perite PbBiO2Cl: theory against experiment

### Density
| source | value | notes |
|---|---|---|
| HSE06+D3 | 8.57 g/cm³ | calculated |
| r2SCAN+rVV10 | 8.34 g/cm³ | calculated |
| LDA | 8.732 g/cm³ | calculated |
| PBEsol | 8.355 g/cm³ | calculated |
| PBE | 7.81 g/cm³ | calculated |
| r2SCAN | 8.13 g/cm³ | calculated |
| HSE06 | 8.08 g/cm³ | calculated |
| measured | 8.16 g/cm³ | perite |
| measured | 8.24 g/cm³ | perite, X-ray cell |

### Band gap
| source | value | notes |
|---|---|---|
| DD-RSH-CAM with spin-orbit coupling, on the r2SCAN structure | 3.51 eV | calculated |
| RPBE | 2.32 eV | calculated |
| vdW-DF-cx | 2.01 eV | calculated |
| rev-vdW-DF2 | 2.05 eV | calculated |
| mTASK, on the r2SCAN structure | 3.65 eV | calculated |
| B3LYP, on the r2SCAN structure | 3.57 eV | calculated |
| HSE06, on the r2SCAN structure | 3.08 eV | calculated |
| GW (G₀W₀@r2SCAN) | 3.49 eV | calculated |
| PBE | 2.04 eV | calculated |
| BEEF-vdW | 2.26 eV | calculated |
| optB88-vdW | 2.10 eV | calculated |
| TPSS | 2.05 eV | calculated |
| mBJ, on the r2SCAN structure | 3.01 eV | calculated |
| LDA | 1.84 eV | calculated |
| measured | 2.45 eV | optical gap, at an unstated temperature, by diffuse reflectance, on a powder |

### Volume
| source | value | notes |
|---|---|---|
| r2SCAN | 19.74 Å³/atom | calculated |
| r2SCAN+D4 | 19.45 Å³/atom | calculated |
| HSE06 | 19.87 Å³/atom | calculated |
| r2SCAN+rVV10 | 19.26 Å³/atom | calculated |
| PET-OMat-S+D3(BJ) (machine-learned potential) | 19.62 Å³/atom | calculated |
| r2SCANh | 19.62 Å³/atom | calculated |
| PBEsol | 19.16 Å³/atom | calculated |
| r2SCAN+D3 | 19.34 Å³/atom | calculated |
| rev-vdW-DF2 | 19.74 Å³/atom | calculated |
| vdW-DF3-opt2 | 19.59 Å³/atom | calculated |
| LDA | 18.39 Å³/atom | calculated |
| PBE | 20.55 Å³/atom | calculated |
| PBE0 | 19.82 Å³/atom | calculated |
| HSE06+D3 | 18.74 Å³/atom | calculated |
| measured | 19.49 Å³/atom | diffraction |